[r²SCAN] defect chalcopyrite CdGa2Se4 (I-4), +0.75% biaxial strain in the (110) plane: average volume per atom = 26.4 Å3/atom [measured: unstrained CdGa2Se4 (I-4): volume = 25.28 Å³/atom (diffraction)]